First-principles data

crystal  space group  system  expt.  theory  volume per atom [Å³/atom]
NiYGe₂  Amm2, orthorhombic  -  -  HSE06  20.2
Al₄Ba₂Si₃Ge  P-4m2, tetragonal  -  -  PBEsol  21.6
tetragonal molybdenum dioxide  -  -  volume 11.02 Å³/atom (diffraction)  MACE-MPA-0 (machine-learned potential)  12.2
Ta2Ti2C3  R3m  -  -  PBEsol  11.7
GaCu₂BTe₃Se  P1, triclinic  -  -  PET-MAD-S 1.6 (machine-learned potential)  23.1
Al₅PtCo₄  P4/mmm, tetragonal  -  -  HSE06  11.8
Al₂Ti₆O  Fm-3m, cubic  -  -  r2SCAN  15.0
Ga₃P₂As  C222, orthorhombic  -  -  PET-OMAD-S (machine-learned potential)  20.9
β-copper(I) tetraiodomercurate(II)  I-42m, tetragonal  -  volume 32.45 Å³/atom (diffraction)  LDA  31.1
CoScC₂  Amm2, orthorhombic  -  -  PET-OMAD-S (machine-learned potential)  10.1
AlNaPH  P6₃mc, hexagonal  pressurized to 10 GPa  -  PBEsol  14.3
YFrSe₂  R-3m, rhombohedral  -0.8% uniaxial strain parallel to [11-20]  -  r2SCAN  33.3
Hg₂Cd₃Se₅  I-4m2, tetragonal  +1% uniaxial strain parallel to [100]  -  HSE12  29.1
GaInSSe  R3m, rhombohedral  -  -  rev-vdW-DF2  25.5
Ca2La4Ge2ON  I4/mmm  -  -  PET-OMat-S (machine-learned potential)  24.1
AuLa₃S₆  P-1, triclinic  -  -  r²SCAN+SOC  26.0
PtNiHf₆  Pm-3, cubic  -  -  PBEsol  18.7
Cd4SSe2Te  R3m  -  -  r²SCAN+SOC  29.4
ZnTi₃C  P6₃/mmc, hexagonal  -  -  r2SCAN  14.0
Al₂CaSe₃S  Ccc2, orthorhombic  -  -  PBEsol  23.6
InGa2AlAs4  I-42m  -  -  revM06  23.8
SrZnPd4  Cmmm  -  -  r2SCAN  18.2
hafnium disulfide  Pbcn, orthorhombic  -  -  MS-B86bl  22.2
AlPtRhTi  I-4m2, tetragonal  -  -  r²SCAN-L  14.6